{"compound": "orthorhombic MgSiO3", "space_group": "Imm2", "system": "initially of Imm2 symmetry", "method": "rigid-ion Morse (force field)", "volume [Å3/atom]": 9.1, "experimental value": "MgSiO3 (Pbca): volume 10.43 Å³/atom (diffraction)"}
{"compound": "orthorhombic Ti2WGe6", "space_group": "C222", "method": "r²SCAN+rVV10", "calculated band gap E_g [eV]": 0.00}
{"compound": "orthorhombic AuTe2Cl", "space_group": "Cmcm", "system": "under 2 GPa pressure", "method": "GGA-PBE", "a-axis lattice constant [Å]": 4.080, "unit cell dimension b [Å]": 12.03, "c-axis lattice parameter [Å]": 8.673, "density [g/cm^3]": 7.606, "mean nearest-neighbour distance [Å]": 2.790, "minimum distance from Te to its nearest neighbors [Å]": 2.701, "experimental value": "AuTe2Cl (Cmcm): a = 4.02, b = 11.867, c = 8.773 Å (diffraction, on the paper's own axes)"}
{"compound": "Hf3CN2", "space_group": "Cmcm", "method": "vdW-DF-cx", "calculated band gap E_g [eV]": 0.00}
{"compound": "hexagonal GaAl2BN4", "space_group": "P-6m2", "system": "under 2 GPa pressure", "method": "PBE+D3(BJ)", "a-axis lattice constant [Å]": 3.042, "c-axis lattice parameter [Å]": 11.34, "density [g/cm^3]": 3.482, "mean nearest-neighbour distance [Å]": 1.757, "minimum distance from Al to its nearest neighbors [Å]": 1.757, "d_max from Al to its first coordination shell [Å]": 1.757}
{"compound": "NaBaTiBiO6", "space_group": "F-43m", "method": "GGA-PBEsol", "volume [Å3/atom]": 13.2}
{"compound": "Al3P2Sb", "space_group": "P3m1", "method": "r²SCAN", "density [g/cm^3]": 3.151, "mean nearest-neighbour distance [Å]": 2.415, "a-axis lattice constant [Å]": 4.028, "c-axis lattice parameter [Å]": 9.926, "⟨d⟩ from the Al site to its 4 NNs [Å]": 2.476}
{"compound": "hexagonal ZnSe", "system": "biaxially strained by +1.5% in the (0001) plane", "method": "WC", "m_e* [m0]": 0.08, "experimental value": "unstrained ZnSe (F-43m): electron mass 0.17 m_e"}
{"compound": "cubic Ag2MgZnH6", "space_group": "Fm-3m", "method": "PET-OMat-S (machine-learned potential)", "lowest zone-centre optic mode frequency (negative when imaginary) [1/cm]": -855.2}
{"compound": "rhombohedral BaSr2Mn10O17", "space_group": "R-3m", "method": "r²SCAN", "magnetic moment per atom [μ_B/atom]": 1.40}
{"compound": "GaCu2Zn", "space_group": "P4/mmm", "system": "on the lattice of NiCu2Zn", "method": "r²SCAN", "density of states within about 0.2 eV of the Fermi energy [states/eV per atom]": 0.231, "mean Fermi speed [10⁵ m/s]": 12.00}
{"compound": "AgCu2Sn", "space_group": "F-43m", "method": "revTPSS", "remark": "doubtful: it includes the strain energy of another functional's geometry", "E_form [eV atom⁻¹]": 0.07}
{"compound": "HfZrN2Br2", "system": "ultrathin sheet, uniaxially strained in-plane by +6%, normal to a shortest lattice vector", "method": "LDA", "ionization potential [eV]": 6.51}
{"compound": "tetragonal Ta5Ge3", "space_group": "I4/mcm", "method": "GGA-PBE", "volume [Å3/atom]": 16.8}
{"compound": "rock-salt MgS", "space_group": "Fm-3m", "system": "under 5 GPa pressure", "method": "r²SCAN+D3(BJ)-ATM", "static dielectric constant": 11.7, "experimental value": "MgS (rock salt, Fm-3m) at ambient pressure: static permittivity 11"}
{"compound": "monoclinic GeCSe4", "space_group": "Cc", "system": "+3.38% shear deformation between [100] and [010]", "method": "HSE06@PBE", "calculated smallest valence-to-conduction band gap at the same k-point [eV]": 1.994}